Computed values

## CaScSe2 in P4/mmm
DFT-LDA results
formation energy per atom: -1.85 eV atom⁻¹

## Ba3Sr4O7 in Immm
SevenNet-0 (machine-learned potential) results
formation energy per atom: -2.64 eV atom⁻¹

## ScTiRe4 in F-43m
PET-OMat-S (machine-learned potential) results
formation energy per atom: -0.22 eV atom⁻¹

## TlInCl4Br2 in P1
vdW-DF-cx results
formation energy per atom: -1.08 eV atom⁻¹

## GaAl3N3As in P3m1
BEEF-vdW results
formation energy per atom: -0.63 eV atom⁻¹

## LiInSb in P-3m1
r²SCAN results
formation energy per atom: -0.44 eV atom⁻¹

## TiNbWN3 in Cm
BLYP results
remark: doubtful: it includes the strain energy of another functional's geometry
formation energy per atom: -0.91 eV atom⁻¹

## Mg2Ga2O5 in R3m
vdW-DF-cx results
remark: doubtful: it includes the strain energy of another functional's geometry
formation energy per atom: -2.29 eV atom⁻¹

## NbTaCN in P31m
DFT-LDA results
remark: doubtful: it includes the strain energy of another functional's geometry
formation energy per atom: -0.88 eV atom⁻¹

## ordered In0.25Ga0.25Al0.5Sb0.5As0.5 in Cm
HSE results
formation energy per atom: -0.36 eV atom⁻¹

## VCr2 in C2/m
HSE results
formation energy per atom: 0.59 eV atom⁻¹

## MgTaN2 in I4_1/amd
GGA-PBEsol results
formation energy per atom: -1.23 eV atom⁻¹

## ordered HgTeSe0.5S1.5 in Cm
r2SCAN+D3(BJ) results
formation energy per atom: -0.14 eV atom⁻¹

## LiVPd2 in P4/mmm
mBEEF results
formation energy per atom: -0.40 eV atom⁻¹

## arsenic(III) selenide in Pnma
DFT-LDA results
remark: doubtful: it includes the strain energy of another functional's geometry
formation energy per atom: -0.07 eV atom⁻¹
lab value: As2Se3 (P21/c): formation enthalpy = -85.9 kJ/mol (at 298 K, by fluorine combustion calorimetry)

## TaNi5 in Cmmm
HSE results
formation energy per atom: -0.12 eV atom⁻¹

## Ta3Hg in Pm-3n
SevenNet-l3i5 (machine-learned potential) results
formation energy per atom: 0.26 eV atom⁻¹

## ordered Al0.75Ga0.25P0.5Sb0.5 in Pm
TM results
formation energy per atom: -0.22 eV atom⁻¹

## Zr4ZnSnC2 in P-6m2
r2SCAN+D3(BJ)+SOC results
formation energy per atom: -0.79 eV atom⁻¹

## La2GaFeO6 in R-3
r2SCAN+rVV10 results
remark: not the ground state
formation energy per atom: -2.93 eV atom⁻¹

## Ca6SeTe3S2 in C2
PET-OMAD-S (machine-learned potential) results
formation energy per atom: -1.87 eV atom⁻¹

## ordered Zn0.25Hg0.75Se0.25Te0.75 in R3m
optB88-vdW results
remark: doubtful: it includes the strain energy of another functional's geometry
formation energy per atom: -0.17 eV atom⁻¹

## PtZnC4N4 in P4_2/mcm
r2SCAN+rVV10 results
formation energy per atom: 0.10 eV atom⁻¹

## NaAuC2 in P4/mmm
PET-OMat-S (machine-learned potential) results
formation energy per atom: 0.17 eV atom⁻¹